{"formula": "AlGaNb2O8", "sg": "Cm", "xc": "GGA-PBEsol", "shear modulus (Hill average) [GPa]": 70.14, "Young's modulus (Hill average) [GPa]": 186.6, "Poisson's ratio (Hill average)": 0.330, "longitudinal speed of sound in a polycrystal [km/s]": 7.678, "transverse speed of sound in a polycrystal [km/s]": 3.866}
{"formula": "ScCu₂Si₂", "sg": "No. 139", "xc": "GGA-PBEsol", "resistivity from phonons at 300 K (in the basal plane) [μΩ cm]": 9.253, "resistivity from phonons at 300 K (along c) [μΩ cm]": 10.07, "electron-phonon coupling constant λ": 0.161, "electrons' mean free path at 300 K [nm]": 19.34}
{"formula": "InGeCrF6", "sg": "P3", "case": "+1.5% uniaxial strain along [11-20], other dimensions held", "xc": "TASK", "magnetic moment [μB/atom]": 0.33}
{"formula": "Mg₂H₂O₃", "sg": "No. 164", "case": "-3% strain along the [112̄0] axis, no transverse cell relaxation", "xc": "DD-r²SCANH", "theoretical band gap [eV]": 8.25}
{"formula": "LiAl2NbO6", "sg": "R3", "xc": "GGA-PBEsol", "elastic Debye temperature [K]": 687.2}
{"formula": "Zr2CO", "sg": "R-3m", "xc": "MS0", "density of states within about 0.2 eV of the Fermi level [states/eV per atom]": 0.273, "mean Fermi velocity [10⁵ m/s]": 6.722}
{"formula": "hexagonal LiO", "sg": "P63/mmc", "case": "+1% biaxial strain in the (11-20) plane", "xc": "GGA-PBEsol", "remark": "without LO-TO splitting", "highest zone-center phonon [cm-1]": 820, "measured": "unstrained LiO (P63/mmc): highest zone-centre phonon = 790 cm⁻¹ (powder, Raman)"}
{"formula": "iron monoboride", "sg": "No. 63", "case": "strained +4.5% in shear between [100] and [001]", "xc": "r²SCAN+rVV10", "density of states within about 0.2 eV of the Fermi level [states/eV per atom]": 0.472, "mean Fermi velocity [10⁵ m/s]": 3.878, "spin polarisation near the Fermi level [%]": -47.96, "largest spin moment on one atom [μB]": 2.019, "energy relative to the unstrained cell [meV/atom]": 10.94, "shear stress [GPa]": 9.695, "measured": "unstrained FeB (Pnma): ordered moment = 1.1 μB (for Fe, 4 K, magnetisation)"}
{"formula": "Ga₄InSb₅", "sg": "No. 44", "xc": "r²SCAN0", "theoretical band gap [eV]": 1.49}
{"formula": "Ag₂GaBTe₄", "sg": "No. 82", "xc": "PET-OMAD-S+D3(BJ) (machine-learned potential)", "formation energy [eV/atom]": 0.07}
{"formula": "YSi2", "sg": "P6/mmm", "xc": "DFT-LDA", "remark": "without LO-TO splitting", "highest zone-center phonon [cm-1]": 425}
{"formula": "Ta₈AlGaGe₂", "sg": "No. 89", "xc": "optB88-vdW", "theoretical band gap [eV]": 0.00}